Calculated properties

[LAK] hexagonal PbSrTi2O6 (space group P-6m2): hole effective mass (harmonic mean over directions) = 2.314 m_e
[PBEsol] tetragonal BiAsO4 (space group I-4), P = 0.5 GPa: unit cell dimension a = 5.757 Å, c = 8.054 Å, ρ_calc = 4.329 g/cm^3, mean nearest-neighbour distance = 1.800 Å, shortest bond length from As to its first coordination sphere = 1.716 Å, maximum first-shell As–neighbour separation r_max = 1.716 Å [measured: BiAsO4 (phase not stated) at ambient pressure: density 7.14 g/cm³]
[PET-OMAD-S (machine-learned potential)] B2 TaRu (space group Pm-3m): formation energy from the elements = -0.30 eV per atom
[MACE-MPA-0 (machine-learned potential)] trigonal SiGe (space group P3m1): volume = 21.8 Å3/atom
[HSE03] rhombohedral ZrSn3S8 (space group R-3m), uniaxial ε_[0001] = +1.6%, ε⊥ = 0: calculated bandgap energy = 1.27 eV
[PBE+D3(BJ)] hexagonal ReMoSe4 (space group P-6m2) (remark: without LO-TO splitting): highest optical phonon frequency at Γ = 337 1/cm
[PBEsol] tetragonal Au (space group I4/mmm): volume = 17.1 Å3/atom [measured: Au (Fm-3m): volume 16.88 Å³/atom (293 K, diffraction)]
[PBE] NiZnInSb (space group P3m1): unit cell dimension a = 4.242 Å, c = 5.082 Å, ρ_calc = 7.560 g/cm^3, mean nearest-neighbour distance = 2.601 Å, shortest bond length from In to its first coordination sphere = 2.679 Å, maximum first-shell In–neighbour separation r_max = 2.852 Å
[SevenNet-0 (machine-learned potential)] rhombohedral Pb2BiTaO6 (space group R-3): Voigt–Reuss–Hill shear modulus = 37.59 GPa, polycrystalline Young's modulus (Hill) = 101.3 GPa, elastic stiffness constant C11 = 171.2 GPa, elastic stiffness constant C12 = 108.9 GPa, elastic stiffness constant C13 = 76.43 GPa, elastic stiffness constant C33 = 146.2 GPa
[PBE+D3(BJ)+SOC] 2H-SnS2 (remark: doubtful: it includes the strain energy of another functional's geometry): formation energy from the elements = -0.53 eV per atom [measured: formation enthalpy -167 kJ/mol (298 K)]
[LDA] Cr2OSe (space group P-4m2), spins alternating (110) planes: magnetic moment per atom = 0.00 Bohr magnetons per atom
[PET-OMat-S (machine-learned potential)] CdMg4S5 (space group P3m1): min. optical phonon freq. at Γ (imag. as negative) = 25.68 1/cm
[GW (G0W0@PBE)] wurtzite AlN (space group P63mc): calculated bandgap energy = 5.78 eV [measured: band gap 6.2 eV (wurtzite, 298 K)]
[PBEsol] monoclinic Pt8GeSi7 (space group Cm), +1% (010) biaxial strain, out-of-plane dimension fixed: DOS within ~0.4 eV of EF = 0.258 states/eV per atom, strain-induced change in total energy = 4.002 meV atom⁻¹, average in-plane stress (tensile positive) = 4.035 GPa
[PBE] hexagonal Ni3CuIn2 (space group P-6m2), P = 12 GPa: DOS within ~0.2 eV of EF = 0.483 states/eV per atom
[PBE+D3(BJ)] W2S3Te (space group P3m1): ρ_calc = 8.658 g/cm^3, mean nearest-neighbour distance = 2.466 Å, unit cell dimension a = 3.234 Å, c = 12.53 Å, mean distance d_avg of the 6 nearest atoms from the W site = 2.491 Å
[LDA] monoclinic Cr4HfVC4 (space group C2/m) (remark: doubtful: it includes the strain energy of another functional's geometry): formation energy from the elements = -0.19 eV per atom
[SevenNet-0 (machine-learned potential)] Rb3K3Ag2O2 (space group P-4m2): volume = 33.2 Å3/atom
[PET-MAD-S 1.6+D3(BJ) (machine-learned potential)] ZnBAlS4 (space group I-4) (remark: without LO-TO splitting): highest optical phonon frequency at Γ = 647 1/cm
[CHGNet 0.3.0 (machine-learned potential)] monoclinic SiGe3O8 (space group C2), uniaxial strain ε = +1% along [100]: volume = 15.2 Å3/atom
[r²SCAN] YNi2Si2 (space group I4/mmm), +1.6% uniaxial strain along [100]: DOS within ~0.2 eV of EF = 0.567 states/eV per atom, strain-induced change in total energy = 2.234 meV atom⁻¹, uniaxial stress (+ tensile, − compressive) = 3.292 GPa
[LDA] tetragonal MoFe2Al (space group I4/mmm), +0.75% (001) biaxial strain: magnetic moment per atom = 0.00 Bohr magnetons per atom
[PBE] cubic Li3Au (space group Fm-3m): volume = 15.8 Å3/atom [measured: volume 15.64 Å³/atom (diffraction)]
[PBEsol] rock-salt CsCl (remark: doubtful): hole effective mass (harmonic mean over directions) = 1.792 m_e
[PBE] cubic Ba2NaRuO6 (space group Fm-3m) (remark: without LO-TO splitting): highest optical phonon frequency at Γ = 718 1/cm
[PW91] tetragonal Mg2CdZnO4 (space group P4/mmm): calculated bandgap energy = 0.23 eV
[PET-MAD-S 1.6 (machine-learned potential)] tetragonal InGaS2 (space group P4/mmm) (remark: without LO-TO splitting): highest optical phonon frequency at Γ = 234 1/cm
[PBE] CdZn5S6 (space group Cm), +2.4% biaxial strain in the (100) plane, other dimensions held: strain-induced change in total energy = 10.29 meV atom⁻¹, average in-plane stress (tensile positive) = 3.307 GPa
[GW (G0W0@PBE)] trigonal KAuBr2 (space group P-3m1): calculated minimum direct band gap = 2.249 eV
[PBEsol] Ba2NbTiO6 (space group P4/mmm), +6.75% shear strain between [100] and [001]: min. optical phonon freq. at Γ (imag. as negative) = 88.10 1/cm
[PBE] ZrWNi (space group Imma), spins ferromagnetic: DOS within ~0.4 eV of EF = 1.217 states/eV per atom, spin polarisation in the vicinity of the Fermi level = -0.53 %, maximum site-projected spin moment = 0.162 μB
[GW (G0W0@PBEsol)] 3R-MoS2, +1% (0001) biaxial strain: calculated minimum direct band gap = 2.159 eV